Calculated properties

SrTiF6 (space group R-3m, rhombohedral) by r2SCAN -> length of lattice vector a 7.157 angstrom, lattice parameter c 6.985 angstrom, theoretical density 4.011 g/cm3, mean nearest-neighbor separation 1.965 angstrom
Li2InCl3 (space group P-4m2, tetragonal), at 4 GPa by r2SCAN -> length of lattice vector a 3.652 angstrom, lattice parameter c 9.198 angstrom, theoretical density 3.183 g/cm3, mean nearest-neighbor separation 2.430 angstrom, average distance from the Cl site to the atoms in its nearest-neighbour shell 2.281 angstrom
Cu2InGaTe4 (space group I-42m, tetragonal) by r2SCAN -> length of lattice vector a 6.141 angstrom, lattice parameter c 12.21 angstrom, theoretical density 5.928 g/cm3, mean nearest-neighbor separation 2.618 angstrom
rhombohedral LaCuO3 by r2SCAN -> length of lattice vector a 5.484 angstrom, lattice parameter c 13.18 angstrom, theoretical density 7.266 g/cm3, mean nearest-neighbor separation 2.052 angstrom [measured: a = 5.499, c = 13.217 Å (diffraction)]
YSc2InN4 (space group I4/mmm), +2% uniaxial strain along [110] by r2SCAN -> length of lattice vector a 4.716 angstrom, lattice parameter c 9.205 angstrom, theoretical density 5.673 g/cm3, mean nearest-neighbor separation 2.298 angstrom, shortest Sc–neighbor distance in the first coordination shell 2.301 angstrom, longest center-to-vertex distance in the Sc coordination polyhedron 2.358 angstrom
V3W5 (space group Im-3m) by r2SCAN -> length of lattice vector a 6.191 angstrom, theoretical density 15.01 g/cm3, mean nearest-neighbor separation 2.681 angstrom, shortest W–neighbor distance in the first coordination shell 2.681 angstrom, longest center-to-vertex distance in the W coordination polyhedron 2.681 angstrom
PtCu2Al (space group P4/mmm) by r2SCAN -> length of lattice vector a 3.674 angstrom, lattice parameter c 3.847 angstrom, theoretical density 11.17 g/cm3, mean nearest-neighbor separation 2.598 angstrom
In2BiSe (space group R-3m, rhombohedral) by PBEsol -> length of lattice vector a 4.173 angstrom, lattice parameter c 21.56 angstrom, theoretical density 7.931 g/cm3, mean nearest-neighbor separation 2.970 angstrom
Mg3Cu2In (space group P4/mmm), -0.75% biaxial strain in the (001) plane by r2SCAN (remark: doubtful: the k-mesh, or the interpolation on it, may be too coarse) -> length of lattice vector a 3.075 angstrom, lattice parameter c 11.12 angstrom, longest center-to-vertex distance in the In coordination polyhedron 3.216 angstrom, perpendicular strain ε⊥ along the (001) normal 0.529 %
Ga2AsBi (space group I-42d) by r2SCAN -> length of lattice vector a 6.016 angstrom, lattice parameter c 11.93 angstrom, theoretical density 6.515 g/cm3, mean nearest-neighbor separation 2.542 angstrom
MgHg3RhNi (space group C2/m), at 8 GPa by r2SCAN -> length of lattice vector a 5.726 angstrom, length of lattice vector b 8.929 angstrom, lattice parameter c 5.110 angstrom, theoretical density 11.74 g/cm3, mean nearest-neighbor separation 2.587 angstrom, shortest Ni–neighbor distance in the first coordination shell 2.555 angstrom
K4SiGeP4 (space group I222, orthorhombic), +2% uniaxial strain along [001] by r2SCAN -> length of lattice vector a 6.213 angstrom, length of lattice vector b 6.818 angstrom, lattice parameter c 13.28 angstrom, theoretical density 2.250 g/cm3, mean nearest-neighbor separation 2.713 angstrom, shortest Ge–neighbor distance in the first coordination shell 2.349 angstrom